Formula, Space group, System, Theory, Remark, Result, measured
ScAgGa, P6̄m2, -, r2SCAN, -, energy of formation -0.47 eV/atom, -
Hg₂SeS, R3m, -, r2SCAN+rVV10, -, energy of formation -0.21 eV/atom, -
HfAg, P4/nmm, -, "derived from r2SCAN, and from the RPA on the lowest face (on RPBE's orbitals, with r2SCAN's relaxation)", -, ratio of shear modulus times atomic spacing to surface energy by the RPA 9.7, -
rock-salt SrS, -, -, HSE06, -, calculated band gap 3.44 eV, band gap 4.1 eV
Ca₂IrSn₂, C2/m, -, r2SCAN, -, volume 25.4 Å³/atom, -
Ta3Nb13, Amm2, (010) surface, r2SCAN, -, surface energy 2.29 J/m2, -
Sc₁₅In₁₆VS₄₈, P1, -, HSE06+D3, the magnetic order is undecided, net moment 0.03 μB/atom, -
Mo₅GeB₂, I4/mcm, -, LDA, -, bulk modulus 291 GPa, -
Y₅SnS₄, I4/m, -, r2SCAN+rVV10, -, bulk modulus 87 GPa, -
Zn₅Al₇, Pmm2, -, r2SCAN, -, "spin polarisation of the current, negative for the minority spin 0.00 %; lowest plasma frequency of any direction 8.66 eV; highest plasma frequency of any direction 9.69 eV; resistivity times mean free path 7.8 10⁻¹⁶ Ω m²; resistivity times mean free path, along the best axis 7.3 10⁻¹⁶ Ω m²; resistivity times mean free path, along the worst axis 8.4 10⁻¹⁶ Ω m²", -
Be2Sn2As3P, C2, -, r2SCAN+rVV10, -, bulk modulus 73 GPa, -
ZnIn₂TeS₃, Pm, -, r2SCAN+rVV10, -, density 4.87 g/cm³; energy above competing phases 69 meV/atom; cohesive energy 3.36 eV/atom, -
TiVO3, R-3, "(0001) surface, sites: 1", the study of adsorption in the RPA (on RPBE's orbitals and r2SCAN's structures), -, adsorption energy of H in the RPA -0.22 eV; adsorption energy of N in the RPA 0.05 eV; adsorption energy of H less that of N in the RPA -0.28 eV, -
CoIn₃Al₈Sb₁₂, P1, -, r2SCAN+rVV10, -, density 4.79 g/cm³; energy above competing phases 88 meV/atom; cohesive energy 3.33 eV/atom; states at Fermi level 0.17 per eV per atom, -
BaZn(SeO3)2, P21/c, -, r2SCAN+rVV10, -, calculated band gap 4.13 eV, BaZn(SeO3)2 (phase not stated): optical gap 3.8 eV (monoclinic)
Hf₂Sb₃Te (010) surface, Cm, -, "the study of a molecule's splitting in DFT (r2SCAN, on a path from the gas that only a learned potential relaxed)", on (010), barrier to splitting gaseous CO2 in r2SCAN 0.00 eV, -
Sc₃GaC (100) surface, Pm3̄m, -, r2SCAN, -, surface energy 1.58 J/m2, -
La₂CoGaO₆ (112̄0) surface, R3̄, -, "band alignment (HSE06, as a correction to r2SCAN+rVV10)", -, limiting barrier from InP by HSE06 0.60 eV; barrier for holes from InP by HSE06 at the most stable face 1.69 eV; barrier for electrons from InP by HSE06 at the most stable face 0.60 eV, -
Ag8Al7NbO16, P-3m1, -, r2SCAN, -, bulk modulus 147 GPa, -
Sb₄Te₅Se, P2/m, -, r2SCAN+rVV10, -, volume 32.0 Å³/atom, -
ThNi₂In (001) surface, Pmma, -, r2SCAN, "on (001), next to In and Th", energy of H2O's fragments side by side in r2SCAN -1.36 eV, -
PaVO₅, Pbcm, -, HSE06, -, calculated least direct gap 3.17 eV, -
Nb₅Cu, Cmmm, -, r2SCAN, -, volume 17.0 Å³/atom, -
SrInBi₂, P4/mmm, -, r2SCAN+rVV10, -, volume 30.6 Å³/atom, -
CuCo₄GaO₈, F4̄3m, -, r2SCAN, -, net moment 0.00 μB/atom, -
TiV₂Mo (001) surface, Immm, -, r2SCAN+rVV10, -, surface energy 2.66 J/m2, -
NdTa₂O₆F, Imma, -, r2SCAN+rVV10, -, volume 14.2 Å³/atom, -
Cu₂BeGeTe₄, I4̄2m, -, r2SCAN+rVV10, -, energy of formation -0.17 eV/atom, -
Ag₂InAlTe₄, I4̄, -, DD-r2SCANH with spin-orbit coupling, -, calculated band gap 1.67 eV, -
ThSc₂Fe₉ (112̄0) surface, R3̄m, -, r2SCAN, -, surface energy 2.05 J/m2, -
UNi₈ (211) surface, I4/mmm, spin-restricted, r2SCAN, -, surface energy 2.13 J/m2, -
Sr7CaNb16O32, Cm, -, r2SCANh, -, volume 13.2 Å³/atom, -